Simulation summary

lanthanum copper oxyselenide in P4/nmm, at the r2SCAN geometry; DD-r2SCANH with spin-orbit coupling; calculated direct band gap: 2.80 eV [experimental value: band gap = 2.8 eV (direct)]
spinel CuRh2S4 in Fd-3m; revPBE+D3; volume: 16.3 Å3/atom [experimental value: volume = 16.76 Å³/atom (diffraction)]
Cr in Im-3m; PBE+D3; C33: 487 GPa; C44: 107 GPa; C66: 107 GPa [experimental value: C44 = 99 GPa (bcc, 298 K)]
Ba2ZnV2O8 in P21/c; LAK; formation energy from the elements: -2.89 eV atom⁻¹
rock-salt CoO in Fm-3m; rVV10 (remark: the mean of the levels into which its lower symmetry splits it); zone-centre transverse optical phonon frequency: 344 1/cm [experimental value: zone-centre TO phonon = 347 cm⁻¹ (rock-salt, neutron scattering)]
AlTi4N3 in P63/mmc; r2SCAN0; volume: 11.0 Å3/atom [experimental value: volume = 11.33 Å³/atom (diffraction)]
cobalt carbonate in R-3c; HSE06+D3 (remark: D3 may have made this false); calculated direct band gap: 4.71 eV
RhGa3 in P42/mnm; rVV10; formation energy from the elements: -0.35 eV atom⁻¹ [experimental value: formation enthalpy = -179.6 kJ/mol (powder, high-temperature direct synthesis calorimetry)]
PbTaSe2 in P-6m2; rVV10; magnetic moment: 0.00 μB per atom
K3Nb2AsSe11 in Cc; AM05; length of lattice vector a: 14.970 Å; unit-cell edge length b: 13.352 Å; lattice parameter c: 9.881 Å; lattice parameter β: 98.20 degrees
Ba2CuTeO6 in C2/m; optB86b-vdW (remark: in its own antiferromagnetic order); magnetic moment: 0.00 μB per atom
zinc bromide in I41/acd; revPBE (remark: it relaxed far from the starting structure); formation energy from the elements: -0.94 eV atom⁻¹ [experimental value: formation enthalpy = -328 kJ/mol, or -1.13 eV/atom (298 K)]
K2Au2SnS4 in P-1; optB88-vdW; volume: 27.1 Å3/atom [experimental value: volume = 26.85 Å³/atom (diffraction)]
CsSc(SeO3)2 in Pnma; BLYP (remark: it relaxed far from the starting structure); formation energy from the elements: -1.76 eV atom⁻¹
orthorhombic yttrium fluoride in Pnma; r²SCAN; volume: 12.0 Å3/atom [experimental value: volume = 11.96 Å³/atom (diffraction)]
B2 LuIr in Pm-3m; PET-OMATPES (a learned potential that was trained on r2SCAN), at its own relaxed structure and not DFT's; formation energy from the elements: -1.12 eV atom⁻¹ [experimental value: formation enthalpy = -171 kJ/mol (298 K, high temperature calorimetry)]